{"compound": "C14 Laves phase TiFe2", "space_group": "P63/mmc", "system": "+1.2% uniaxial strain along [0001]", "method": "PBE", "remark": "doubtful", "unit cell dimension a [Å]": 4.749, "lattice constant c [Å]": 7.846, "mass density [g/cm^3]": 6.915, "mean nearest-neighbour distance [Å]": 2.500, "shortest bond length from Fe to its first coordination sphere [Å]": 2.342, "distance from Fe to its farthest first-shell neighbor [Å]": 2.407, "lab value": "unstrained TiFe2 (MgZn2 type, P63/mmc): a = 4.779, c = 7.761 Å (X-ray diffraction)"}
{"compound": "CuIn2", "space_group": "Amm2, orthorhombic", "system": "at 1.5 GPa", "method": "PBEsol", "unit cell dimension a [Å]": 4.187, "cell parameter along the b axis [Å]": 3.043, "lattice constant c [Å]": 19.71, "mass density [g/cm^3]": 7.756, "mean nearest-neighbour distance [Å]": 2.725, "shortest bond length from In to its first coordination sphere [Å]": 2.594}
{"compound": "ordered In0.5Al0.5P0.5As0.5", "space_group": "R3m, rhombohedral", "method": "PBEsol", "unit cell dimension a [Å]": 4.073, "lattice constant c [Å]": 20.08, "mass density [g/cm^3]": 4.277, "mean nearest-neighbour distance [Å]": 2.470, "shortest bond length from Al to its first coordination sphere [Å]": 2.442, "distance from Al to its farthest first-shell neighbor [Å]": 2.447}
{"compound": "α-Zr", "space_group": "P6_3/mmc, hexagonal", "method": "PBEsol", "unit cell dimension a [Å]": 3.178, "lattice constant c [Å]": 5.116, "mass density [g/cm^3]": 6.771, "mean nearest-neighbour distance [Å]": 3.148, "lab value": "a = 3.23, c = 5.14 Å (hcp, 298 K), density 6.5 g/cm³ (α, hcp, 298 K)"}
{"compound": "Ti5Nb2C3N4", "space_group": "R3m, rhombohedral", "system": "at 8 GPa", "method": "PBE", "unit cell dimension a [Å]": 3.032, "lattice constant c [Å]": 52.31, "mass density [g/cm^3]": 6.188, "mean nearest-neighbour distance [Å]": 2.133, "shortest bond length from N to its first coordination sphere [Å]": 2.092, "distance from N to its farthest first-shell neighbor [Å]": 2.217}
{"compound": "TiWO5", "space_group": "Amm2, orthorhombic", "system": "(001) biaxial strain, ε = +1.2%", "method": "PBEsol", "unit cell dimension a [Å]": 3.806, "cell parameter along the b axis [Å]": 3.847, "lattice constant c [Å]": 12.58, "mass density [g/cm^3]": 5.622, "mean nearest-neighbour distance [Å]": 1.896, "shortest bond length from W to its first coordination sphere [Å]": 1.816}
{"compound": "cubic perovskite PbTiO3", "method": "PBE", "unit cell dimension a [Å]": 3.966, "mass density [g/cm^3]": 8.065, "mean nearest-neighbour distance [Å]": 2.147, "lab value": "a = 3.97 Å (cubic); PbTiO3 (tetragonal, P4mm): density 7.94 g/cm³ (calculated from crystal structure)"}
{"compound": "Ta4WC5", "space_group": "R-3m, rhombohedral", "system": "(0001) biaxial strain, ε = +0.75%", "method": "PBE", "unit cell dimension a [Å]": 3.178, "lattice constant c [Å]": 38.34, "mass density [g/cm^3]": 14.38, "mean nearest-neighbour distance [Å]": 2.231, "shortest bond length from C to its first coordination sphere [Å]": 2.213, "distance from C to its farthest first-shell neighbor [Å]": 2.250}
{"compound": "CsMgF3", "space_group": "Pm-3m", "system": "+3% uniaxial strain along [111]", "method": "PBEsol", "unit cell dimension a [Å]": 4.208, "mass density [g/cm^3]": 4.779, "mean nearest-neighbour distance [Å]": 2.271, "shortest bond length from Mg to its first coordination sphere [Å]": 2.104, "distance from Mg to its farthest first-shell neighbor [Å]": 2.104, "average Poisson strain [%]": -0.578}
{"compound": "ordered W0.2Mo0.8S2", "space_group": "Cm, monoclinic", "method": "PBE+D3(BJ)", "unit cell dimension a [Å]": 15.06, "cell parameter along the b axis [Å]": 3.153, "lattice constant c [Å]": 10.90, "mass density [g/cm^3]": 5.713, "mean nearest-neighbour distance [Å]": 2.399, "conventional unit cell angle β [deg]": 93.83}
{"compound": "TiRhNi2", "space_group": "P63/mmc", "method": "PBE", "unit cell dimension a [Å]": 5.288, "lattice constant c [Å]": 12.61}
{"compound": "SnMoS4", "space_group": "P-6m2, hexagonal", "system": "(0001) biaxial strain, ε = +1.2%", "method": "rev-vdW-DF2", "unit cell dimension a [Å]": 3.427, "lattice constant c [Å]": 12.01, "mass density [g/cm^3]": 4.663, "mean nearest-neighbour distance [Å]": 2.525, "shortest bond length from Sn to its first coordination sphere [Å]": 2.571, "distance from Sn to its farthest first-shell neighbor [Å]": 2.571}
{"compound": "TaV2MoCN3", "space_group": "P3m1, trigonal", "system": "(0001) biaxial strain, ε = +2.4%", "method": "PBE", "unit cell dimension a [Å]": 2.917, "lattice constant c [Å]": 10.98, "mass density [g/cm^3]": 8.878, "mean nearest-neighbour distance [Å]": 2.145, "shortest bond length from Mo to its first coordination sphere [Å]": 2.187, "distance from Mo to its farthest first-shell neighbor [Å]": 2.219}
{"compound": "ZnSiN2", "space_group": "P3m1, trigonal", "system": "(0001) biaxial strain, ε = +2.4%", "method": "PBEsol", "unit cell dimension a [Å]": 3.117, "lattice constant c [Å]": 5.154, "mass density [g/cm^3]": 4.652, "mean nearest-neighbour distance [Å]": 1.797, "shortest bond length from N to its first coordination sphere [Å]": 1.663, "distance from N to its farthest first-shell neighbor [Å]": 2.093}
{"compound": "ScAl2N3", "space_group": "P3m1, trigonal", "system": "(0001) biaxial strain, ε = +1%", "method": "PBEsol", "unit cell dimension a [Å]": 3.225, "lattice constant c [Å]": 7.914, "mass density [g/cm^3]": 3.284, "mean nearest-neighbour distance [Å]": 1.929, "shortest bond length from N to its first coordination sphere [Å]": 1.894, "distance from N to its farthest first-shell neighbor [Å]": 2.129}
{"compound": "Ge2SbGaTe5", "space_group": "P3m1, trigonal", "system": "(0001) biaxial strain, ε = +1%", "method": "rev-vdW-DF2", "unit cell dimension a [Å]": 4.237, "lattice constant c [Å]": 16.57, "mass density [g/cm^3]": 6.282, "mean nearest-neighbour distance [Å]": 2.938, "shortest bond length from Sb to its first coordination sphere [Å]": 3.010, "distance from Sb to its farthest first-shell neighbor [Å]": 3.196}
{"compound": "ordered In0.4Ga0.2Al0.4Sb", "space_group": "Imm2, orthorhombic", "method": "PBE", "unit cell dimension a [Å]": 4.514, "cell parameter along the b axis [Å]": 22.61, "lattice constant c [Å]": 6.375, "mass density [g/cm^3]": 4.910, "mean nearest-neighbour distance [Å]": 2.725}
{"compound": "rutile NbO2", "space_group": "P4_2/mnm, tetragonal", "method": "LDA", "unit cell dimension a [Å]": 4.886, "lattice constant c [Å]": 2.875, "mass density [g/cm^3]": 6.044, "mean nearest-neighbour distance [Å]": 1.999, "lab value": "a = 4.82, c = 2.98 Å (C4 (rutile type)), density 5.9 g/cm³ (rutile type)"}
{"compound": "In2TeSe", "space_group": "R3m", "method": "r2SCAN+D3(BJ)", "unit cell dimension a [Å]": 4.175, "lattice constant c [Å]": 25.94, "mass density [g/cm^3]": 5.550, "mean nearest-neighbour distance [Å]": 2.741}
{"compound": "ordered Sn0.25Si0.25Ge0.5", "space_group": "P-4m2, tetragonal", "system": "+2.4% uniaxial strain parallel to [001]", "method": "PBE", "unit cell dimension a [Å]": 4.143, "lattice constant c [Å]": 12.12, "mass density [g/cm^3]": 4.661, "mean nearest-neighbour distance [Å]": 2.544, "shortest bond length from Sn to its first coordination sphere [Å]": 2.648, "distance from Sn to its farthest first-shell neighbor [Å]": 2.659}
{"compound": "ScInO3", "space_group": "R32", "system": "+2% biaxial strain in the (0001) plane", "method": "r2SCAN", "unit cell dimension a [Å]": 5.532, "lattice constant c [Å]": 14.25, "mass density [g/cm^3]": 5.482, "mean nearest-neighbour distance [Å]": 2.124, "shortest bond length from O to its first coordination sphere [Å]": 2.101, "distance from O to its farthest first-shell neighbor [Å]": 2.287}
{"compound": "NdFe4Sb12", "space_group": "Im-3", "method": "PBE", "unit cell dimension a [Å]": 9.180, "lab value": "a = 9.136 Å (polycrystal, powder X-ray diffraction)"}
{"compound": "CaMoO3", "space_group": "Cmcm, orthorhombic", "system": "(001) biaxial strain, ε = -1.5%", "method": "PBEsol", "unit cell dimension a [Å]": 2.869, "cell parameter along the b axis [Å]": 10.09, "lattice constant c [Å]": 7.468, "mass density [g/cm^3]": 5.656, "mean nearest-neighbour distance [Å]": 2.070, "shortest bond length from Ca to its first coordination sphere [Å]": 2.350, "lab value": "unstrained CaMoO3 (perovskite type, Pnma): density 5.171 g/cm³ (X-ray cell volume)"}
{"compound": "Mg2Al5", "space_group": "I4/mmm", "system": "-2.4% uniaxial strain along [110]", "method": "PBEsol", "unit cell dimension a [Å]": 2.902, "lattice constant c [Å]": 29.11, "mass density [g/cm^3]": 2.488, "mean nearest-neighbour distance [Å]": 2.846, "shortest bond length from Mg to its first coordination sphere [Å]": 2.902, "distance from Mg to its farthest first-shell neighbor [Å]": 3.028}